Calculated properties

formula, symmetry, case, method, remark, result, experiment
orthorhombic tungsten silicide W2Si, Fddd, -, PBEsol, -, average volume per atom 14.3 A^3/atom, -
InGa7O12, P-1, -, r2SCAN, -, average volume per atom 10.9 A^3/atom, -
CuFeO3, R-3, -, r2SCAN+U+rVV10, -, K0 213 GPa, -
Ca5Al2Sb6, Pbam, -, HSE06, -, computed band gap 0.63 eV, "optical gap 0.65 eV (Ca5Ga2As6 type, optical absorption)"
Ag2ZnSiTe4, I-42m, -, r2SCAN, -, average volume per atom 29.9 A^3/atom, -
Eu3CdO, Pm-3m, -, r2SCAN, -, average volume per atom 25.6 A^3/atom, -
monoclinic SrCu2Sn2 intermetallic, C2/m, -, r2SCAN, -, net magnetization 0.00 μ_B/atom, -
gurimite (Ba3V2O8), -, -, r2SCAN+rVV10, -, computed band gap 4.20 eV, "optical gap 3.57 eV (powder, diffuse reflectance edge)"
Ba(SH)2, P-3m1, -, r2SCAN+rVV10, -, E_f -1.06 eV atom⁻¹, -
BaPtH6, R-3m, -, r2SCAN, -, E_f -0.55 eV atom⁻¹, -
cubic hafnium titanium nitride HfTi3N, Pm-3m, -, r2SCAN, -, computed band gap 0.00 eV, -
tetragonal Zr2ReIn intermetallic, P4/mmm, -, r2SCAN, the crystal is unstable, negative of the reaction energy for H2 uptake 2.32 eV per molecule, -
orthorhombic thallium lead selenide TlPbSe2, Pmmn, -, r2SCAN+rVV10, -, computed band gap 0.00 eV, -
Zn4Se3S, I-42m, -, r2SCAN, -, density ρ 5.03 g/cc; energy relative to competing phases 5 meV per atom; cohesive energy per atom 2.93 eV atom⁻¹, -
rhombohedral cesium rubidium gold arsenide Cs2RbAu3As2, R-3m, (0001) slab, r2SCAN+rVV10, may be polar, surface energy per unit area 0.40 J/m2, -
hexagonal vanadium gallium carbide V4GaC3, P63/mmc, (10-11) slab, r2SCAN, -, surface energy per unit area 2.29 J/m2, -
cubic CaIn intermetallic, Pm-3m, -, r2SCAN, -, K0 38 GPa, -
tetragonal Ba3In2O5Cl2, I4/mmm, -, AFQMC on the volume (with the RPA's size correction), -, AFQMC atomic volume 18.64 A^3/atom; volume correction ΔV/V from AFQMC -1.6 %, volume 18.64 Å³/atom (diffraction)
orthorhombic lanthanum zinc arsenide LaZn3As3, Pnma, (100) slab, r2SCAN+rVV10, -, surface energy per unit area 0.64 J/m2, -
cubic Na3PSe4, I-43m, (110) slab, r2SCAN+rVV10, -, surface energy per unit area 0.37 J/m2, -
cristobalite-type BAsO4, -, -, r2SCAN, -, E_f -1.80 eV atom⁻¹, -
orthorhombic AlSiCN, Pmm2, (101) slab, r2SCAN+rVV10, may be polar, surface energy per unit area 2.66 J/m2, -
orthorhombic magnesium nickel germanide MgNiGe, Pnma, -, r2SCAN, -, average volume per atom 14.9 A^3/atom, "volume 15.25 Å³/atom (293 K, diffraction)"
hexagonal MnSb, -, (20-21) slab, r2SCAN, -, surface energy per unit area 0.81 J/m2, -
scheelite-type SrMoO4, I41/a, -, AFQMC on the volume (with the RPA's size correction), -, AFQMC bulk modulus 70.5 GPa; AFQMC atomic volume 14.50 A^3/atom; volume correction ΔV/V from AFQMC -0.8 %, "bulk modulus 73 GPa, volume 14.59 Å³/atom (diffraction)"
monoclinic manganese rhodium arsenide Mn3RhAs4, P2/m, (011) slab, r2SCAN, -, surface energy per unit area 0.91 J/m2, -
ilmenite-type ZnGeO3, -, -, "r2SCAN, under hydrostatic pressure", -, bulk modulus under hydrostatic pressure 191.1 GPa, -
rhombohedral magnesium hafnium oxide MgHfO3, R-3, -, HSE06, -, net magnetization 0.00 μ_B/atom, -
triclinic Ba2B10O17, P-1, -, "diffusion Monte Carlo on cohesion (with LDA's fixed nodes, against r2SCAN)", -, diffusion Monte Carlo correction to the cohesive energy -0.05 eV atom⁻¹, -
monoclinic Al2TeSe2, Cc, -, diffusion Monte Carlo on cohesion (with LDA's fixed nodes), -, DMC cohesive energy 3.79 eV atom⁻¹, -
As4S5, P21/m, -, r2SCAN+rVV10, -, net magnetization 0.00 μ_B/atom, -
AlSI, Pca21, (010) surface, r2SCAN, -, ionization energy 6.69 eV, -